Within r2SCAN+rVV10, rhombohedral SnBi₂Se₂Te₂ (R3m) (biaxially strained by +1.6% in the (0001) plane) (remark: without LO-TO splitting) is found to have a top zone-centre optical mode of 164 cm^-1.

Within PBEsol, cubic BaSrAuAs (F4̄3m) (remark: without LO-TO splitting) is found to have a top zone-centre optical mode of 114 cm^-1.

tetragonal Al₃BN₂P₂ (P4̄m2) was studied in PET-OMAD-S+D3(BJ) (machine-learned potential) (remark: without LO-TO splitting), where its top zone-centre optical mode equals 733 cm^-1.

trigonal ordered Mg₀.₅Hg₀.₅Se₀.₇₅Te₀.₂₅ (P3m1) (biaxially strained by +1% in the (0001) plane) was studied in PBEsol (remark: without LO-TO splitting), where its top zone-centre optical mode equals 297 cm^-1.

tetragonal NbS (I4₁md) was studied in PBEsol (remark: without LO-TO splitting), where its top zone-centre optical mode equals 381 cm^-1.

tetragonal TiPd₂ (I4/mmm) was studied in WC (remark: without LO-TO splitting), where its top zone-centre optical mode equals 207 cm^-1.

tetragonal Fr₂AgCl₅ (P4/mmm) was studied in HSE06 (remark: doubtful: it relaxed to a cell whose proportions differ from the given one's by over 8%; without LO-TO splitting), where its top zone-centre optical mode equals 330 cm^-1.

Within PBEsol, orthorhombic Ti₈PbGe₃ (Imm2) (at p = 2.5 GPa) (remark: without LO-TO splitting) is found to have a top zone-centre optical mode of 322 cm^-1.

Within r2SCAN, ScGaN2 (Cm) (-1% uniaxial strain along [010]) (remark: without LO-TO splitting) is found to have a top zone-centre optical mode of 707 cm^-1.

Within PBEsol, tetragonal ZrV₂Ru₃ (P4/mmm) (remark: without LO-TO splitting) is found to have a top zone-centre optical mode of 298 cm^-1.

Ti₂CSi MAX phase (biaxially strained by +1% in the (0001) plane) was studied in HISS (remark: without LO-TO splitting), where its top zone-centre optical mode equals 655 cm^-1.

Within PBEsol, chalcopyrite CdSnAs2 (I-42d) (+1.6% biaxial strain in the (110) plane) (remark: without LO-TO splitting) is found to have a top zone-centre optical mode of 216 cm^-1.

Within r2SCAN, β-TeO₃ (under biaxial strain of -4.5% in the (112̄0) plane, other dimensions fixed) (remark: without LO-TO splitting) is found to have a top zone-centre optical mode of 906 cm^-1.

Within PET-MAD-S 1.6 (machine-learned potential), trigonal LaMgAg₂In₂ (P3̄m1) (remark: without LO-TO splitting) is found to have a top zone-centre optical mode of 184 cm^-1.

Within vdW-DF-C09, monoclinic Ba₂CN₂I₂ (C2/m) (remark: without LO-TO splitting) is found to have a top zone-centre optical mode of 1959 cm^-1.

Within HISS, Cr3Si-type Mo₃Sn (biaxially strained by -2% in the (001) plane) (remark: without LO-TO splitting) is found to have a top zone-centre optical mode of 281 cm^-1.

rhombohedral Bi₂S₂Se (R3̄m) was studied in r2SCAN+D3(BJ) (remark: without LO-TO splitting), where its top zone-centre optical mode equals 260 cm^-1.

monoclinic ordered CaGe₂As₀.₅P₁.₅ (Pm) (shear strain of +4.5% between the [010] and [001] directions) was studied in rVV10 (remark: without LO-TO splitting), where its top zone-centre optical mode equals 296 cm^-1.

Within r2SCAN, tetragonal HfSiO₄ (I4₁/amd) (remark: without LO-TO splitting) is found to have a top zone-centre optical mode of 1032 cm^-1. As measured, HfSiO4 (I41/amd) has a highest zone-centre phonon of 1022 cm⁻¹ (powder, Raman spectroscopy).

Within r2SCAN, CoTaO3 (R-3) (on the lattice of CoVO3) (remark: without LO-TO splitting) is found to have a top zone-centre optical mode of 699 cm^-1.

B2 NiMn (Pm3̄m) (under uniaxial strain of +1.5% in the [111] direction) was studied in PBEsol (remark: without LO-TO splitting), where its top zone-centre optical mode equals 260 cm^-1.

monoclinic Mn₅Al₂ (C2/m) (at p = 6 GPa) was studied in PBEsol (remark: without LO-TO splitting), where its top zone-centre optical mode equals 437 cm^-1.

tetragonal YVO₄ (P4/nbm) was studied in r2SCAN (remark: without LO-TO splitting), where its top zone-centre optical mode equals 817 cm^-1. As measured, YVO4 (I41/amd) has a highest zone-centre phonon of 890 cm⁻¹ (spontaneous Raman).

Within PET-OMAD-S+D3(BJ) (machine-learned potential), orthorhombic N₃Cl (Cmc2₁) (at p = 4 GPa) (remark: without LO-TO splitting) is found to have a top zone-centre optical mode of 2208 cm^-1.

orthorhombic AgAlS₂ (Pna2₁) was studied in r2SCAN+D4 (remark: without LO-TO splitting), where its top zone-centre optical mode equals 468 cm^-1.

Within PBEsol, rhombohedral ordered Mg₀.₂Zn₀.₈Se₀.₆Te₀.₄ (R3m) (under biaxial strain of +2% in the (0001) plane, other dimensions fixed) (remark: without LO-TO splitting) is found to have a top zone-centre optical mode of 294 cm^-1.

Within PBEsol, Ba3Ca3Bi2SbH3 (R32) (at 2 GPa) (remark: without LO-TO splitting) is found to have a top zone-centre optical mode of 961 cm^-1.

monoclinic MgV₂O₆ (C2/m) (biaxially strained by -1.6% in the (010) plane) was studied in r2SCAN (remark: without LO-TO splitting), where its top zone-centre optical mode equals 1019 cm^-1. In experiments on unstrained MgV2O6 (C2/m), the highest zone-centre phonon is 925 cm⁻¹ (powder, Raman).

hexagonal La₂Ni₃Ge (P6̄m2) (under biaxial strain of +1% in the (0001) plane, other dimensions fixed) was studied in MACE-MPA-0 (machine-learned potential) (remark: without LO-TO splitting), where its top zone-centre optical mode equals 200 cm^-1.

tetragonal Pt₂InSn (P4/mmm) was studied in PBEsol (remark: without LO-TO splitting), where its top zone-centre optical mode equals 159 cm^-1.

tetragonal LiLa₂CuO₂S₂ (P4̄m2) (biaxially strained by +0.8% in the (100) plane) was studied in r2SCAN+D4 (remark: without LO-TO splitting), where its top zone-centre optical mode equals 487 cm^-1.

Within r2SCAN, chalcopyrite AgInSe₂ (under uniaxial strain of -3% in the [110] direction) (remark: without LO-TO splitting) is found to have a top zone-centre optical mode of 209 cm^-1. Experimentally, unstrained AgInSe2 (I-42d) has a highest zone-centre phonon of 219 cm⁻¹ (single crystal, polarised far-infrared reflectivity at room temperature).